- Ag5 In1 Mg7 [Imm2]: r²SCAN volume 20.0 Å^3/atom
- Y8AuSb3Te4 [R-3m]: r2SCAN+rVV10 volume 29.0 Å^3/atom
- Pb2ScUS6 [P21/c]: r²SCAN volume 24.3 Å^3/atom
- In1 Mg2 Nb1 O6 [R3]: r²SCAN volume 11.2 Å^3/atom
- K₄Er(P₃O₉)₂Cl·3H₂O [P6₃/m]: r²SCAN volume 13.1 Å^3/atom
- K2Cu2HfS4 [C2/m]: r²SCAN volume 20.6 Å^3/atom
- Ce1 Cu2 K1 P2 [P3̄m1]: r²SCAN volume 21.0 Å^3/atom
- Cl5 Cs1 Cu1 Sc1 [C2/c]: r2SCAN+rVV10 volume 27.3 Å^3/atom
- Ti5Fe4Pd [P4/mmm]: r²SCAN volume 13.8 Å^3/atom
- Ba1 N4 W1 Zr1 [P2₁/m]: r²SCAN volume 17.1 Å^3/atom
- Ag1 Pt1 Zn4 [C2/m]: r²SCAN volume 14.6 Å^3/atom
- Na2AgSnCl6 [R3]: r2SCAN+rVV10 volume 24.8 Å^3/atom
- Ag1 Cu1 Ge2 Sr1 [I4̄m2]: r²SCAN volume 20.0 Å^3/atom
- antifluorite (NH₄)₂ReBr₆: r2SCAN+rVV10 volume 16.2 Å^3/atom; vs experiment: volume 16.50 Å³/atom (diffraction)
- Cs2 K3 O6 Os1 [C2/m]: r²SCAN volume 19.4 Å^3/atom
- Fe1 Mn1 Nb1 [Imma]: r²SCAN volume 13.8 Å^3/atom
- Ca2 Ga5 Pd1 [Cmcm]: r²SCAN volume 20.1 Å^3/atom
- C30H32Cl2Cu2N6O2S2 [C2/m]: r2SCAN+rVV10 volume 9.6 Å^3/atom
- La2 Rh1 Zn6 [P3̄m1]: r²SCAN volume 19.2 Å^3/atom
- C8H12N6NiO6 [P21/c]: r2SCAN+rVV10 volume 9.7 Å^3/atom
- Hf1 Mo3 Nb2 [P4/mmm]: r²SCAN volume 17.1 Å^3/atom
- Fe4 Sc1 Zn8 [I4/mmm]: r²SCAN volume 14.2 Å^3/atom
- Cu2 Fe1 O24 P6 Ti3 [P1]: r2SCAN+U volume 12.3 Å^3/atom
- Cd3 O11 Rb1 V3 [P2₁/c]: r²SCAN volume 14.2 Å^3/atom; vs experiment: volume 14.22 Å³/atom (diffraction)